{"compound": "bimolecular gas-phase addition step N2H4 + WOF4 → W(NH2NH)(OH)F4", "method": "ωB97M-V//ωB97X-D3(BJ)", "Eckart tunneling coefficient of the highest-lying transition state at 100 °C": 6.4, "Eckart tunneling coefficient of the highest-lying transition state at 200 °C": 3, "Eckart tunneling coefficient of the highest-lying transition state at 300 °C": 2.1, "Eckart tunneling coefficient of the highest-lying transition state at 400 °C": 1.7}
{"compound": "restructured a-Si3N4 with NH2 and NH", "system": "one impact of a neutral 25 eV Ar atom, incident along the normal, aimed at a point 0.1 Å from the middle of the widest gap between the top atoms, on a line that passes 1.87 Å from H 2.1 Å below the top and 0.54 Å from N 3.1 Å below the top, slab at 0 K, depths below the host's highest atom, negative above it", "method": "r2SCAN molecular dynamics", "remark": "the total energy wasn't well conserved; one trajectory, not a mean; a learned potential made the glass", "potential energy change at 338.8 fs [eV]": 6.30}
{"compound": "β-Ga2O3", "space_group": "C2/m, no. 12", "system": "Nb-for-Ga substitution (Nb(Ga)), minimum-energy configuration at every charge state", "method": "DFT-r2SCAN", "remark": "the supercell may bias an open shell's anisotropy; not checked against measurements", "strain derivative of the defect formation energy, dE_f/dε, for biaxial tension in the (001) plane, q = +1, E_F at the VBM [meV/%]": -113, "strain derivative of the defect formation energy under uniaxial tension along [100], charge state +1, Fermi level at the VBM [meV/%]": 0}
{"compound": "gas-phase dissociation MoMe(CO)3 → MoMe(CO)2 + CO", "method": "PBE0-D3(BJ)//ωB97X-D3(BJ)", "remark": "not checked against measurements", "dissociation energy at 0 K [eV]": 1.84}
{"compound": "clean Ru(0001)", "system": "N atom (bonded to 2 H and C, and to Ru of the surface) of intact adsorbed tBuNH2, adsorbed at an areal density of 0.99/nm²", "method": "PBEsol ΔSCF on r2SCAN+rVV10 geometries", "remark": "not checked against measurements", "core-level N 1s binding-energy shift (relative to N bonded to 2 H and C in gaseous tBuNH2, after adding the adsorbate-free surface's work function) [eV]": 0.11}
{"compound": "amorphous HfF4 model", "system": "reaction Hf(CO)2* + 4 F* → Hf vacancy + HfF4(CO)2(g) at a top Hf atom (originally bonded to 6 F), cell area 1.39 nm²", "method": "rev-vdW-DF2//r2SCAN+rVV10", "remark": "not checked against measurements; a state may be metastable; one site of one small amorphous model", "desorption energy of the etching product [eV]": 2.14}
{"compound": "MnP-type PtSi", "expt.": "formation enthalpy -120 kJ/mol (298.15 K)", "method": "rev-vdW-DF2 in VASP", "E_f [eV atom⁻¹]": -0.65}
{"compound": "AlN(10-10) with 1 ML of NH2 on Al and 1 ML of H on N (1 ML = one per top-layer atom of that element)", "system": "Cl atom (in ClH2Si; bonded to Si; accepting 3 H bonds from N) of the adsorbed product of the step N-H* + SiH2Cl2 → N-SiH2Cl* + HCl, adsorbed at an areal density of 1.08/nm²", "method": "PBEsol ΔSCF on r2SCAN+rVV10 geometries", "remark": "its lab check passed, but had no case like this; the product may have lower forms", "Cl 2p3/2 binding energy (referenced to the vacuum level of the adsorbate-free surface, calibrated to one measured line) [eV]": 201.76}
{"compound": "In2O3 with an amorphous structure", "system": "O atom (bonded to 4 In; 3.94 Å from the defect) at an O vacancy (charge +2; the missing O was bonded to 4 In; nearest metals In at 2.1 Å, In at 2.2 Å, In at 2.9 Å, In at 3.0 Å and In at 3.9 Å)", "method": "DFT-r2SCAN", "remark": "such values missed their lab check; a learned potential made the glass", "C_Q (e²qQ/h) of ¹⁷O [MHz]": -1.97, "EFG tensor asymmetry": 0.70}
{"compound": "short-circuited Mo(110)/Pca2_1-Hf0.5Zr0.5O2(001)/Mo(110) heterostructure", "system": "abrupt single-domain model, ordered alloy of 8 cation layers, bcc Mo coherently strained to the film, cubic fluorite as the polarization reference, full La substitution of the terminal cations and 1/2 O vacancies per terminal cation at the top interface, polarized downward", "method": "r2SCAN+rVV10", "remark": "the same calculation in HSE06 missed its lab check", "electron SBH at the interface on the tail side of the polarization vector [eV]": 2.24, "E_C − E_F at the interface that the polarisation points towards [eV]": 1.44, "hole Schottky barrier height with polarization pointing away from the interface [eV]": 2.36, "hole SBH at the interface on the head side of the polarization vector [eV]": 3.16}
{"compound": "pre-reaction adduct for gas-phase formation of CH3CHOH and Si(OH)(OSiH3)3 from CH3CH2OH and Si(O)(OSiH3)3", "system": "doublet; second reactant: a molecular model of a non-bridging oxygen, which is an Si-O radical; surface modeled: silica", "method": "ωB97X-D3(BJ)", "C–H separation for the bond that undergoes scission in the reaction [Å]": 1.10, "bond order (Mayer) of the C–H bond broken on going from reactants to products": 0.95, "oxygen–hydrogen distance for the bond that the reaction forms [Å]": 2.84, "Mayer bond order of the O–H bond formed in the reaction": 0.00}
{"compound": "Si", "space_group": "Fd-3m, no. 227", "system": "ordered substitutional alloy with B occupying 1/32 of the Si sites, electrically neutral I-43m cell of Si31B, tensile test along [111], fully relaxed apart from the imposed strain", "method": "DFT-PBEsol", "true stress at 15% elongation [GPa]": 20.0, "true stress at 17.5% elongation [GPa]": 21.1, "true stress at 18.7% elongation [GPa]": 21.2, "true stress at 20% elongation [GPa]": 21.1, "true stress at 22.5% elongation [GPa]": 20.6}
{"compound": "isolated Fe⁰–Sb⁰ atom pair", "system": "lowest state found, E(AB) − E(A) − E(B)", "method": "scalar-relativistic MP2", "remark": "not checked against measurements; less sure, as one determinant describes the pair poorly", "E_int at R = 1.2 Å [eV]": 64.03, "E_int at R = 1.4 Å [eV]": 27.25}
{"compound": "O adsorbed on clean Ge(100)-p(2×2) with tilted dimers, 1.6 atoms/nm²", "system": "reaction O(g) → O(surface), cell area 1.28 nm²", "method": "HSE06//r2SCAN+rVV10", "remark": "r2SCAN+rVV10 missed its lab check on metals; a rebuilt layer, which a real surface needn't reach", "average reaction energy from zero to this coverage [eV]": -5.07}
{"compound": "amorphous HfO2 film with Pt(111) top and bottom electrodes", "method": "DFT-r2SCAN", "remark": "one small model of the interface", "sheet density of Bader electrons gained by the electrode [per nm²]": 0.73}
{"compound": "zinc-blende Si0.5Ge0.5", "system": "Ni-for-Si substitution (Ni(Si)), ordered compound, not a random alloy, M_tot(q = -1) = 1 μB, M_tot(q = -2) = 2 μB", "method": "DFT-HSE06", "remark": "the spin is unsure; such values missed their lab check", "structural relaxation energy of the q = -1 state from the atomic positions of the q = -2 state [eV]": 0.11, "electron–phonon coupling strength (Huang–Rhys factor) in charge state -1, from the geometry of charge state -2": 7.7, "accepting-mode phonon energy ħΩ for charge state -1, along the -1/-2 configuration coordinate [meV]": 14, "structural relaxation energy of the q = -2 state from the atomic positions of the q = -1 state [eV]": 0.11, "electron–phonon coupling strength (Huang–Rhys factor) in charge state -2, from the geometry of charge state -1": 8.2, "accepting-mode phonon energy ħΩ for charge state -2, along the -1/-2 configuration coordinate [meV]": 13}